DFT results

We ran r²SCAN+D3(BJ)-ATM on the point defect Pt_Au (site 2 of 2) in gold [C2/m] (1-in-27 replacement) (remark: doubtful) and found that its electronic density of states near the Fermi level (within about 0.4 eV) is 0.240 states/eV per atom.

When C2 O1 Zr3 [C2/m] is calculated with r2SCAN meta-GGA, the electronic density of states near the Fermi level (within about 0.4 eV) is 0.261 states/eV per atom.

When the (010) surface of Y2BiSbO8 [Cmmm] (10.8 Å film) is calculated with mTASK, the EA is 5.45 eV.

When the neutral point defect He_i in Cr1 Se8 Ta3 [P-6m2] (supercell of 36 atoms) is calculated with HSE06 hybrid DFT (remark: not the ground state), the total spin moment per cell is 9.154 μ_B and the max. atomic spin moment m_s is 2.969 μ_B.

When the point defect In_Sn in Rh7 Sn1 [Fm-3m] (1-in-4 replacement) is calculated with DFT-LDA, the electronic density of states near the Fermi level (within about 0.4 eV) is 1.117 states/eV per atom.

We ran AM05 on Mo3 Nb3 Pt2 [R32] (remark: doubtful: it includes the strain energy of another functional's geometry) and found that its ΔE_mix vs. Pm-3n Mo3Pt and Pm-3n Nb3Pt is -8.123 meV per atom.

We ran WC on the point defect Li_Mg in Au3 Cu1 Mg1 [C2/c] (1-in-6 replacement) and found that its electronic density of states near the Fermi level (within about 0.4 eV) is 0.283 states/eV per atom.

We ran r2SCAN meta-GGA on the point defect Zn_Au in Au1 Mo1 V2 [P4/mmm] (1-in-8 replacement) and found that its lattice parameter a is 3.138 Å, its unit-cell parameter c is 5.994 Å, its avg. dopant–NN distance (14 neighbors) is 2.869 Å and its change in cell volume per atom is -0.595 %.

We ran r²SCAN+D3(BJ) on gallium monochloride [C2/m] and found that its electron effective mass is 0.55 m_e.

When zinc-blende CdSe [F-43m] is calculated with DFT-LDA, the mean atomic volume is 27.4 Å³/atom. When CdSe (P63mc) is measured, the volume is 28.05 Å³/atom (diffraction).

We ran SevenNet-0 (machine-learned potential) on the neutral point defect Al_Ge in Al3 Cu1 Ge2 Zr3 [P-62m] (27-atom supercell, referenced to the pure elements) and found that its defect formation enthalpy ΔH_f is 0.47 eV.

When the (100) surface of LaPt2B2C [I4/mmm] (3.8 Å film) is calculated with MVS, the WF is 3.75 eV.

When the (100) facet of As1 Ba2 Ga1 P1 [Pmmn] (slab thickness = 6.4 Å) is calculated with WC (remark: doubtful: it includes the strain energy of another functional's geometry), the surface energy is 0.56 J m-2.

We ran DFT (PBEsol) on the (10-11) facet of trigonal barium disilicide (slab thickness = 11.6 Å) and found that its WF is 3.21 eV.

When the point defect Al_Ni in Ni1 Ti3 [Imm2] (x_Al = 20%) is calculated with rVV10, the electronic density of states near the Fermi level (within about 0.4 eV) is 1.206 states/eV per atom.

When the neutral point defect In_Ag (site 3 of 3) in Ag3 Au5 In6 Sn2 [Pmm2] (32-atom supercell, referenced to the pure elements) is calculated with DFT (PBEsol) (remark: doubtful), the defect formation enthalpy ΔH_f is 0.26 eV.